Compound; Space group; System; experimental value; Method; Result
ScAuHg; P4/mmm; same cell size and shape as ScAuAg; -; DFT-PBEsol; DOS near E_F (about ±0.2 eV) 0.446 states/eV per atom
Mo2S2SeTe; P3m1; -; -; r2SCAN+rVV10; calculated min. direct gap 1.217 eV
Li2AgAsSeS3; Cm; (100) biaxial strain, ε = +2.4%; -; MACE-MPA-0 (machine-learned potential); "strain energy 4.221 meV atom⁻¹; mean in-plane stress (negative in compression) 1.217 GPa"
CrCd3Te4; P-43m; same cell size and shape as CrCu3Te4; -; DFT-r2SCAN; net magnetization 0.50 μB/atom
C4H11NO2; P21/c; -; volume = 7.95 Å³/atom (200 K, diffraction); rVV10; mean atomic volume 7.6 Å^3/atom
CuIn3As2Se2; P-4m2; -; -; DFT-PBEsol; mean atomic volume 26.2 Å^3/atom
C12Cl8AuN5O3; C2; -; -; CAM-B3LYP; calculated band gap 5.52 eV
γ-GaSe; -; -; "a = 3.75, c = 23.91 Å (rhombohedral, 12 atoms per hexagonal cell, Se-rich, 52 to 53.5 at.% Se); GaSe (hexagonal, P63/mmc): density = 5.03 g/cm³"; HSE06+D3; "cell length a 3.759 angstrom; cell parameter along the c axis 24.42 angstrom; density 4.957 g/cm3; average nearest-neighbor distance 2.452 angstrom; minimum first-shell distance around Se 2.457 angstrom; maximum first-shell bond length around selenium 2.457 angstrom"
Ba4Sr3MgSn4; Pm; -; -; r2SCAN0; calculated min. direct gap 1.229 eV
HfRuSi; P-62m; -; -; DFT-PBEsol; mean atomic volume 15.3 Å^3/atom
U2NiCdSn2; P-6m2; -; -; DFT-PBEsol; net magnetization 0.77 μB/atom
NiGe2; C2/m; +3% uniaxial strain along [100]; -; DFT-PBEsol; "DOS near E_F (about ±0.2 eV) 0.373 states/eV per atom; strain energy 5.546 meV atom⁻¹; σ_uniaxial (tensile > 0) 3.814 GPa"